First-principles data

Task: estimate the r2SCAN+rVV10 result for Ce1 K3 Te8 Y3 [R-3m].
Answer: theoretical band gap 0.62 eV

Task: estimate the r2SCAN+rVV10 result for C24H24O18Yb2 [P-1].
Answer: theoretical band gap 0.70 eV

Task: estimate the HSE06 result for Ca1 Fe1 I1 O2 [C2/m].
Answer: theoretical band gap 2.36 eV

Q: What does HSE06 give for NiCo3O8 [C2/m]?
A: The theoretical band gap is 2.51 eV.

Q: What does r²SCAN give for Au2 La1 Zn2 [I4/mmm]?
A: The theoretical band gap is 0.00 eV.

Q: What does r²SCAN give for Ag1 Al6 Pd5 [P2/m]?
A: The theoretical band gap is 0.00 eV.

Task: estimate the HSE06 result for Ag1 Br4 Cl2 Cu1 Rb2 [I4/mmm].
Answer: theoretical band gap 0.00 eV

Task: estimate the HSE06 result for Mn3 Te4 [C2/m].
Answer: theoretical band gap 0.00 eV

Q: What does HSE06 give for Y2SiAt2 [R-3m]?
A: The theoretical band gap is 0.46 eV.

Task: estimate the HSE06 result for B2 Bi2 O7 Zn1 [Pba2].
Answer: theoretical band gap 3.73 eV
As measured, B2 Bi2 O7 Zn1 (phase not stated) has a band gap of 3.03 eV.

Task: estimate the HSE06 result for Cu2InAlSe2S2 [P1].
Answer: theoretical band gap 1.73 eV

Q: What does r²SCAN give for As1 Ru1 Te1 [P21/c]?
A: The theoretical band gap is 0.31 eV.

Q: What does HSE06 give for O7 P2 Y1 [Pa-3]?
A: The theoretical band gap is 0.00 eV.

Task: estimate the HSE06 result for Rb3TlZn2F8 [P-3m1].
Answer: theoretical band gap 5.22 eV

Task: estimate the GW (G0W0 from r2SCAN) result for Mg3 N2 [Ia-3].
Answer: theoretical band gap 3.29 eV
Measurements on it find a band gap of 2.8 eV.

Q: What does HSE06 give for Ag1 Ce1 Fr1 S3 [Cmcm]?
A: The theoretical band gap is 1.80 eV.